Simulation summary

SrLa2ZrO6 [R3] was studied in SevenNet-0 (machine-learned potential), where its bulk modulus K equals 97 GPa.
Within MEAM (force field), Pd3Ni4 [R3m] is found to have a bulk modulus K of 188 GPa.
Within MACE-MPA-0 (machine-learned potential), Cr5Ge3C [P63/mcm] is found to have a bulk modulus K of 150 GPa.
CdGa4Bi4S [R3m] was studied in PBEsol, where its bulk modulus K equals 44 GPa.
Within r2SCAN, SrY2O4 [Fd-3m] is found to have a bulk modulus K of 117 GPa.
Ba2Ca2P2O [I4/mmm] was studied in PBEsol, where its bulk modulus K equals 53 GPa.
W6P5N [P-62m] was studied in SevenNet-l3i5 (machine-learned potential), where its bulk modulus K equals 238 GPa.
Within PBEsol, IrRhCoCu [P3m1] is found to have a bulk modulus K of 254 GPa.
HfPt8 [I4/mmm] was studied in PET-MAD-S 1.6 (machine-learned potential), where its bulk modulus K equals 217 GPa.
Within PET-OMat-S (machine-learned potential), SrPdIn2Ga2 [Cmc21] is found to have a bulk modulus K of 48 GPa.
K5RbAu2Br4 [C2] was studied in HSE06, where its bulk modulus K equals 12 GPa.
Within PBEsol+U, NaAu3TiTe4 [P-43m] is found to have a bulk modulus K of 41 GPa.
Within PBEsol, Ba2ZrSnO6 [Fm-3m] is found to have a bulk modulus K of 159 GPa.
Within PBEsol, MgLaPd2 [R-3m] is found to have a bulk modulus K of 76 GPa.
Within PBEsol, Ga7N2P5 [I-4m2] is found to have a bulk modulus K of 102 GPa.
BaGeAsP [I212121] was studied in MACE-MPA-0 (machine-learned potential), where its bulk modulus K equals 44 GPa.
Within MACE-MPA-0 (machine-learned potential), CdGePAs [I212121] is found to have a bulk modulus K of 59 GPa.
Mg2CuNiGe2 [Ibam] was studied in PBEsol, where its bulk modulus K equals 86 GPa.
Within PBEsol, Au8In [I4/mmm] is found to have a bulk modulus K of 160 GPa.
Within PET-MAD-S 1.6 (machine-learned potential), Ag3GeS4 [Pmn21] is found to have a bulk modulus K of 47 GPa.
Cr3Pt3Au2 [Cmmm] was studied in r2SCAN (remark: not the ground state), where its bulk modulus K equals 173 GPa.
Y2RhZn6 [P-3m1] was studied in PBEsol, where its bulk modulus K equals 97 GPa.
Within r2SCAN, rutile-type RuO2 is found to have a bulk modulus K of 285 GPa. In the lab, it shows a bulk modulus of 270 GPa (single crystal, high-pressure single-crystal X-ray diffraction).
Within SevenNet-l3i5 (machine-learned potential), ordered ZnS0.75Te0.25 [I-42m] is found to have a bulk modulus K of 62 GPa.